Task: estimate the PBEsol result for a (100)-oriented orthorhombic Mo2CSi surface (Pmn21) (film thickness 4.5 Å).
Answer: DOS near EF (about ±0.2 eV) 0.677 states/eV per atom

Q: What does PBE give for the (001) surface of NiAl (P213) (11.6 Å film)?
A: The work function is 4.33 eV.
Experiment gives NiAl (CsCl structure (B2), Pm-3m) a work function of 4.81 eV ((110) face, photoemission low-energy cutoff).

Q: What does PBEsol give for As substituting for Sb in NbGeSb (P4/nmm) (1 in 8)?
A: The unit cell dimension a is 3.675 Å, the c lattice constant is 8.165 Å, the average distance from the dopant site to its 9 nearest neighbors is 2.988 Å and the volume change per atom is -1.252 %.

Task: estimate the WC result for Cl incorporated on the O sublattice (Cl_O) (next to 3 Cd and 1 Zn) in rhombohedral ordered Cd0.5Zn0.5O (R3m) (substitution level 1/14).
Answer: substitutional energy 1.23 eV

Task: estimate the PBEsol result for a neutral Bi monovacancy (V_Bi) in NiAs-type PtBi (P63/mmc) (Bi-rich case, periodic cell with 48 atoms).
Answer: E_f 2.13 eV

Task: estimate the HSE06 result for a (11-20)-oriented rhombohedral Al2CTe surface (R3m) (film thickness 7.2 Å).
Answer: ionization potential (IP) 5.11 eV

Task: estimate the PBE+D3(BJ) result for a freestanding sheet of rhombohedral LuTlAsCl (R3m) (4-layer).
Answer: cleavage energy 0.33 J/m^2

Task: estimate the r2SCAN result for monoclinic ordered Sn0.2Si0.3Ge0.5 (C2).
Answer: mean Sn–neighbor distance (4 nearest neighbors) 2.629 Å

Task: estimate the PBE result for a (0001)-oriented trigonal Pd2In3 surface (P-3m1) (film thickness 11.3 Å).
Answer: work function 4.15 eV

Task: estimate the r2SCAN result for NiAs-type VP.
Answer: DOS near EF (about ±0.2 eV) 0.619 states/eV per atom

Q: What does AM05 give for a (001)-oriented Si surface (20.5-Å-thick slab passivated with hydrogen) (remark: doubtful: it includes the strain energy of another functional's geometry)?
A: The surface formation energy with respect to the bulk and H2 molecules is 0.495 J/m^2.

Task: estimate the WC result for the (110) surface of Ti2NbN3 (I4/mmm) (8.6 Å film) (remark: doubtful: it includes the strain energy of another functional's geometry).
Answer: surface energy 1.40 J/m^2